| Formula | Symmetry | Case | Method | Result | experimental value |
|---|---|---|---|---|---|
| 3R-MoSe2 | R3m | +2% uniaxial strain along [0001] | rev-vdW-DF2 | calculated smallest direct gap 1.501 eV | unstrained MoSe2 (2H, P63/mmc): smallest direct gap 1.6 eV |
| double perovskite barium indium niobate | - | - | DD-r2SCANH | calculated smallest direct gap 5.928 eV | - |
| GeH3BCl5PSn | P21/m | at 1 GPa | DD-RSH-CAM | calculated smallest direct gap 4.615 eV | - |
| rhombohedral COS (carbonyl sulfide) | R3m | (101̄0)-plane biaxial strain: +2% | rVV10 | calculated smallest direct gap 4.593 eV | - |
| Na2SrSnSe4 | I-42m | - | rMS-RPBEl | calculated smallest direct gap 2.395 eV | - |
| C6H20Cl2N2O10 | C2/c | at 1.5 GPa | r2SCAN+D3(BJ) | calculated smallest direct gap 6.449 eV | - |
| triclinic C₁₅H₁₀O₂ | P1̄ | P = 2 GPa | GW (G₀W₀@r2SCAN) | calculated smallest direct gap 3.226 eV | - |
| trigonal GaIn₂Se₂S | P3m1 | P = 1.5 GPa | rev-vdW-DF2 | calculated smallest direct gap 0.335 eV | - |
| B3 aluminum arsenide | - | - | r2SCAN meta-GGA | calculated smallest direct gap 2.631 eV | smallest direct gap 3.13 eV (Γ point) |
| rhombohedral Na₅H₄F | R3̄m | (0001)-plane biaxial strain: +1% | HSE06 hybrid DFT | calculated smallest direct gap 5.367 eV; strain-induced change in total energy 0.416 meV per atom; ⟨σ_∥⟩ (tension positive) 0.625 GPa | - |
| AgH4WNSe4 | I-4 | - | DD-RSH-CAM | calculated smallest direct gap 2.600 eV; median optical transition energy E_med 5.281 eV | - |
| triclinic C₆H₆In₂F₂O₄ | P1̄ | - | DFT-LDA | calculated smallest direct gap 3.166 eV | - |
| monoclinic Zn₄CaSr₃O₈ | Pm | - | HSE06 hybrid DFT | calculated smallest direct gap 3.835 eV | - |
| triclinic GaHgCl₄ | P1̄ | ε_[100] = +2.4%, uniaxial | evGW@r2SCAN | calculated smallest direct gap 6.072 eV | - |
| monoclinic SnIBr₂ | C2/m | - | HSE06+D3 | calculated smallest direct gap 3.055 eV | - |
| B3 magnesium telluride | - | P = 4.5 GPa | GGA-PBEsol | calculated smallest direct gap 2.806 eV | MgTe (F-43m) at ambient pressure: band gap 3.6 eV |
| Bi3SbO2S4 | Cm | at 6 GPa | GGA-PBEsol | calculated smallest direct gap 0.858 eV | - |
| monoclinic In₂K₂S₃Te | C2 | - | HSE06 hybrid DFT | calculated smallest direct gap 2.795 eV | - |
| C20H17ClN2O4 | P1 | - | DD-PBE0 | calculated smallest direct gap 5.444 eV | - |
| Na3TaF8 | C2/c | +2% biaxial strain in the (100) plane, other dimensions held | GW (G₀W₀@PBE) | calculated smallest direct gap 9.053 eV | - |
| monoclinic Zn₅SeTe₄ | Cm | ε_[001] = +2%, uniaxial | HSE06 hybrid DFT | calculated smallest direct gap 1.997 eV | - |
| C28H16N2 | C2/c | - | DFT-LDA | calculated smallest direct gap 1.604 eV | - |
| tetragonal SnPb₂SiP₄ | I4̄ | - | GGA-PBEsol | calculated smallest direct gap 0.564 eV | - |
| Ga4TeSe3 | Cm | +2.4% uniaxial strain along [010] | PBEsol0 | calculated smallest direct gap 1.895 eV | - |
| monoclinic ZrCdSi₂O₇ | C2 | - | GW (G₀W₀@HSE06) | calculated smallest direct gap 6.558 eV | - |
| trigonal NaCsGeF₆ | P312 | - | PBEsol+D3(BJ) | calculated smallest direct gap 6.073 eV | - |
| monoclinic Ga₂BNP₂ | Cm | - | r2SCAN meta-GGA | calculated smallest direct gap 0.960 eV | - |
| tetragonal AgBaAsS₄ | I4̄ | - | r2SCANh | calculated smallest direct gap 2.903 eV | - |
| monoclinic Pt₂SnSe₆ | C2/m | ε_[010] = -1%, uniaxial | HSE06+D3(BJ) | calculated smallest direct gap 1.614 eV | - |
| monoclinic ZnCdMg₂Te₄ | Cm | ε_[001] = -0.5%, uniaxial | evGW0@r2SCAN | calculated smallest direct gap 2.787 eV | - |
| tetragonal Sr₃Ge₂O₇ | I4/mmm | ε_[110] = +3%, uniaxial | GGA-PBEsol | calculated smallest direct gap 2.002 eV | - |
| monoclinic RuO₄ (ruthenium tetroxide) | C2/c | - | evGW0@PBEsol | calculated smallest direct gap 5.283 eV | - |